At the PBE level, magnesium sulphite (MgSO3) in P-43m shows a calculated electronic band gap of 5.1 eV.

At the PBE level, GeSi2O6 in C2/c shows a ρ of 2.96 g/cc, an energy relative to competing phases of 22 meV atom⁻¹ and an E_coh per atom of 5.88 eV/atom.

According to r2SCAN+U, VMnO3 in Cc has a formation enthalpy of -2.3 eV/atom.

At the r²SCAN level, Ru2SiS4 in Fd-3m shows a formation enthalpy of -0.4 eV/atom.

According to r²SCAN, HgBiF6 in Fm-3m has an atomic volume of 21 Å³ per atom.

At the HSE06 level, Tm2Ba3O6 in C2/m (remark: 4f levels left out) shows a calculated minimum direct band gap of 4.03 eV.

At the r²SCAN level, CaGeSiO5 in C2/c shows an atomic volume of 11 Å³ per atom.

At the r²SCAN level, LaB2N3 in P2_1 shows a formation enthalpy of -1.4 eV/atom.

According to r2SCAN+U, FeCrO4 in Cmcm has a ρ of 4.00 g/cc and a total DOS at the Fermi energy of 0.18 per eV per atom.

According to r2SCAN+U, lithium zinc orthosilicate (Li2ZnSiO4) in I-42m has a magnetization M of 0.0 μ_B/atom.

According to r²SCAN, Pd4As2Se7 in P1 has an atomic volume of 27 Å³ per atom.

At the r2SCAN+U level, FeNdSrO4 in I4mm shows a ρ of 6.28 g/cc and an energy relative to competing phases of 4 meV atom⁻¹.

According to r²SCAN, FeThN2 in P4/mmm (no spin) has an atomic volume of 12 Å³ per atom.

At the the Wannier-Mott model (on r2SCAN's masses and permittivity) level, BeGa2S4 in I-4 (remark: by the Wannier-Mott model) shows a calculated binding energy of the exciton associated with the optical gap of 0.09 eV.

According to r²SCAN, lithium ozonide (LiO3) in Fdd2 has an atomic volume of 12 Å³ per atom. In experiments on LiO3 (Imm2), the volume is 9.78 Å³/atom (diffraction).

According to r²SCAN, xenotime yttrium(III) phosphate has a formation enthalpy of -3.3 eV/atom.

At the PBE+U level, Cu2MnF6 in P21/c shows a formation enthalpy of -2.2 eV/atom.

At the r2SCAN+D4 level, IrTe6I3 in R-3c shows a magnetization M of 0.0 μ_B/atom.

According to PBEsol+DMFT at 600 K with a fixed double counting, paramagnetic, Ni3LiC in Pm-3m (double counting: fixed, kelvin: 600) has an E_g (DMFT, paramagnetic) of 0.0 eV, a mass renormalisation factor within DMFT of 1.4, a DMFT electronic specific heat coefficient per formula unit of 30.0 mJ/(mol K²), a largest long-lived local moment along one axis in paramagnetic DMFT of 0.1 μ_B and a maximum DMFT instantaneous local moment √⟨m_z²⟩ of 1.03 μ_B.

At the r²SCAN level, Ag5Fe3Ga2S10 in Pm shows a maximum local moment m_max of 3.45 μ_B, a spontaneous magnetization of 0.00 T and a min(E_non-FM) − E_FM of -378 meV per magnetic atom.

According to r²SCAN, ZnCa3N4 in P4/nmm has a magnetization M of 0.0 μ_B/atom.

According to r²SCAN, AlMgScC2 in P3m1 has a modulus of elasticity in shear of 93.9 GPa and a modulus of elasticity of 216 GPa.

At the r²SCAN level, Fe2CaSrO6 in R32 shows a ρ of 5.10 g/cc, an energy relative to competing phases of 16 meV atom⁻¹, an E_coh per atom of 5.29 eV/atom and a total DOS at the Fermi energy of 0.18 per eV per atom.

According to r²SCAN, magnesium fluorozirconate (MgZrF6) in Fm-3m has a r2SCAN electronic dielectric constant of 1.96.